Calculated properties

Crystal, Space group, System, Functional, Remark, Result, expt.
Ga₂Al₃N₅, No. 12, -, DFT-HSE06, -, minimum interatomic distance 2.003 angstrom, -
Nb₃VRu₄, No. 123, "neutral niobium monovacancy (v_Nb) (12-fold site), supercell size: 32 atoms", DFT-PBEsol, -, electronic DOS in a window of about ±0.4 eV centered on the Fermi energy 0.933 states/eV per atom, -
(11-20) Ga₂AlBAs₄ surface, No. 160, 3.9 Å thin film, DFT-PBEsol, -, surface energy 0.50 J/m2, -
(101) Fe₂Co₄CGe₂ surface, No. 139, 16.5 Å thin film, DFT-r2SCAN, doubtful: it includes the strain energy of another functional's geometry, surface energy 0.93 J/m2, -
IrRhCo2Al4, P4/mmm, -, vdW-DF-cx, -, net magnetic moment μ 0.03 Bohr magnetons per atom, -
Ta3W4Cr, P4/mmm, "(110) surface, 11.1 Å film", SOGGA, -, electronic DOS in a window of about ±0.2 eV centered on the Fermi energy 0.723 states/eV per atom, -
HfCo6Zn5, Cmmm, "(010) surface, 18.2 Å film", BEEF-vdW, -, electronic DOS in a window of about ±0.2 eV centered on the Fermi energy 0.994 states/eV per atom, -
BaMnNiP₂, No. 119, -, DFT-r2SCAN, -, electronic DOS in a window of about ±0.4 eV centered on the Fermi energy 0.518 states/eV per atom, -
(11-20) CdZnSe₂ surface, No. 160, 8.3 Å thin film, DFT-HSE06, -, calculated Eg (direct) 2.509 eV, "bulk CdZnSe2 (alloy, F-43m): band gap = 2.1 eV (experimental value quoted from Adachi's 2009 compilation)"
hexagonal YH3O3, P63/m, "(0001) surface, 8.7 Å film", SCAN, doubtful: it includes the strain energy of another functional's geometry, surface energy 0.78 J/m2, -
HCuTlSeO₅, No. 11, "substitutional aluminum on the thallium site (Al_Tl), 1-in-4 replacement", r²SCAN+rVV10, not the ground state, net spin magnetic moment per cell 2 μ_B; maximum spin magnetic moment on a single atom 0.579 μ_B, -
Sc₃IrO₇, No. 20, -, DFT-HSE06, not the ground state, maximum spin magnetic moment on a single atom 1.055 μ_B, -